Computed values

| Compound | Space group | System | Method | Remark | Magnetic moment [Bohr magnetons per atom] | measured |
|---|---|---|---|---|---|---|
| AgCrSe2 | R3m | spins ferromagnetic | WC | - | 0.8 | AgCrSe2 (hexagonal delafossite-type, polar R3m): saturation moment per atom = 0.7 μB (single crystal, in a saturating field, pulsed-field magnetization) |
| MnFeGaAs | P21 | +1.5% biaxial strain in the (010) plane | DFT-LDA | - | 0.8 | - |
| LiFePO4 | Pnma | - | DFT-LDA | - | 0.6 | saturation moment per atom = 0.6286 μB (orthorhombic olivine, single crystal, in a saturating field, 5 K, pulsed-field magnetization) |
| cubic ScHfFe4 intermetallic | F-43m, No. 216 | - | WC | - | 0.9 | - |
| fcc cobalt | - | - | SCAN | - | 1.8 | saturation moment per atom = 1.7 μB (fcc, approximate value) |
| cubic manganese diselenide | Pa-3, No. 205 | - | GGA-PBEsol | - | 0.3 | MnSe2 (P-3m1): saturation moment per atom = 1.3 μB (monolayer, film, approximate, MBE-grown on GaSe-seeded GaAs) |
| orthorhombic SbCoO2S | Pmm2, No. 25 | - | rev-vdW-DF2 | not the ground state | 0.5 | - |
| Heusler MnNi2Si | - | - | GGA-PBEsol | - | 0.9 | - |
| orthorhombic Mn3FePd3Ni intermetallic | Imm2, No. 44 | under uniaxial strain of -1.5% in the [100] direction | AM05 | not the ground state | 2.0 | - |
| cubic KLaSnRuO6 | F-43m, No. 216 | - | r²SCAN | - | 0.2 | - |
| rhombohedral vanadium(III) oxyfluoride | R-3m, No. 166 | - | GGA-PBEsol | - | 0.7 | - |
| orthorhombic cesium iron sulfide (CsFeS2) | Immm, No. 71 | - | GGA-PBEsol | - | 0.0 | - |
| rhombohedral lithium vanadium fluoride (LiVF3) | R-3, No. 148 | under biaxial strain of +0.5% in the (0001) plane | WC | - | 0.0 | - |
| monoclinic FeCo4 intermetallic | C2/m, No. 12 | under uniaxial strain of +3% in the [100] direction | SCAN | - | 2.0 | unstrained Fe0.2Co0.8 (alloy): saturation moment per atom = 1.95 μB |
| BaMnSO2 | P4/mmm | on the lattice of SrMnSO2 | GGA-PBE | - | 0.0 | - |
| hexagonal CoZn intermetallic | P-6m2, No. 187 | under biaxial strain of +0.75% in the (0001) plane | GGA-PBE | - | 0.7 | - |